DFT results

* C$_{16}$F$_8$I$_2$ [P2$_1$/c], pressure: 2 GPa: r²SCAN+D3(BJ) mean atomic volume 13.3 Å³ per atom [observed: C16F8I2 (P21/c) at ambient pressure: volume 15.33 Å³/atom (123 K, diffraction)]